DFT results

- rhombohedral GaAl6P6As (R3m): revPBE0 V/N 21 Å³ per atom
- tetragonal Al2GeTe (I-42d), +2.25% shear strain between [100] and [001]: r²SCAN strain energy per atom 1.749 meV per atom, shear component of the stress tensor 0.932 GPa
- cubic Fe2Pd (Fd-3m): HSE06 (remark: doubtful) B0 150 GPa
- orthorhombic MnCo (Pmma), at 8 GPa: HSE12 electronic density of states near the Fermi level (within about 0.2 eV) 0.378 states/eV per atom, Fermi-surface average of vF 6.623 10⁵ m/s
- orthorhombic V4Pd (Fmmm): r²SCAN wavenumber of the lowest-lying optical phonon at the Brillouin zone centre (negative if imaginary) 21.12 cm^-1
- K2LiScI6 (I4/m): r²SCAN directional harmonic mean hole mass ⟨1/mh*⟩⁻¹ 1.432 m_0, ω_max(Γ) of the simulation cell 225.7 cm^-1
- monoclinic KAgZn3O4 (Cm): PBEsol V/N 13 Å³ per atom
- rhombohedral Mo3C2 (R-3c): r²SCAN+SOC V/N 12 Å³ per atom
- trigonal Ca2In2S5 (P-3m1): PET-MAD-S 1.6+D3(BJ) (machine-learned potential) polycrystalline shear modulus in the Voigt-Reuss-Hill approximation 16.88 GPa, modulus of elasticity (Hill average) 44.70 GPa, single-crystal elastic constant C11 82.91 GPa, single-crystal elastic constant C12 36.33 GPa, single-crystal elastic constant C13 23.45 GPa, single-crystal elastic constant C33 58.50 GPa
- hexagonal MgMoN2 (P63/mmc): PBEsol V/N 10 Å³ per atom [observed: volume 9.68 Å³/atom (298 K, diffraction)]
- Mg2YAg3 (P4/mmm): optB88-vdW formation enthalpy -0.3 eV atom⁻¹
- hexagonal TaReSi (P-62m): BLYP (remark: doubtful: it includes the strain energy of another functional's geometry) formation enthalpy -0.2 eV atom⁻¹